Calculated properties

Crystal, Space group, Case, experimental value, Functional, Remark, net magnetization [Bohr magnetons per atom]
BaIr, "R-3m, rhombohedral", at a pressure of 4 GPa, -, HSE, doubtful, 0.03
Ni2AuCu, "C2/m, monoclinic", -, -, HISS, -, 0.49
LiRuF6, "P312, trigonal", "+3% (11-20) biaxial strain, out-of-plane dimension fixed", -, r²SCAN, -, 0.38
AgMnO2, "C2/m, monoclinic", -, -, r²SCAN, not the ground state, 1.00
VPt2Al, "Fm-3m, cubic", with the lattice vectors of VNi2Al, -, LDA, -, 0.00
CMn2, "P-3m1, trigonal", -, -, HSE, -, 1.99
Cd3Cu2ZnO6, "C2, monoclinic", -, -, GGA-PBEsol, -, 0.14
EuNiGe3, I4mm, -, "saturation moment per atom = 1.4 μB (BaNiSn3-type tetragonal, single crystal, in a saturating field, 1.8 K, single-crystal magnetisation)", SCAN+rVV10, -, 1.36
Mn4FeGa, "C2/m, monoclinic", -, -, HSEsol, -, 3.19
VClBr3, "Pmn21, orthorhombic", -, -, LDA, -, 0.20
Zr2TiCu2In3, "Amm2, orthorhombic", -, -, HSE, -, 0.09
Rb2MnCl4Br2, I4/mmm, on the lattice of K2MnCl4Br2, -, HSE, -, 0.33
CaEuPdPtGe6, "Amm2, orthorhombic", -, -, GGA-PBEsol, -, 0.67
HfZr2VN4, "I4/mmm, tetragonal", -, -, r²SCAN, not the ground state, 0.25
MgCeSn, "I4/mmm, tetragonal", (100) in-plane biaxial strain of +3%, -, r²SCAN, -, 0.39
NiAu, R-3m, -, -, LDA, -, 0.19
NbMoSe3Te, "P3m1, trigonal", -, -, LDA, -, 0.00
V3GaO8, "Cm, monoclinic", "ε = -3.6% along [010], all other strain components zero", -, LDA, -, 0.17
FeGa2, "Pmmm, orthorhombic", -, -, HSE, -, 0.00
CrC, Fm-3m, +1.6% biaxial strain in the (110) plane, -, r2SCAN+SOC, -, 0.95
CaNi4S6O2, "R-3m, rhombohedral", -, -, HSE03, -, 0.15
GdOH, "P4/nmm, tetragonal", -, -, GGA-PBEsol, -, 2.33
CuNi2Co3, P4/mmm, on the lattice of PtNi2Co3, -, PBEsol+SOC, -, 1.09
Fe2Al3, "P-3m1, trigonal", -, -, WC, not the ground state, 0.70